Within rev-vdW-DF2, SnS (space group No. 31) is found to have a volume of 24.8 A^3/atom. Experiment gives SnS (Pnma) a volume of 24.19 Å³/atom (diffraction).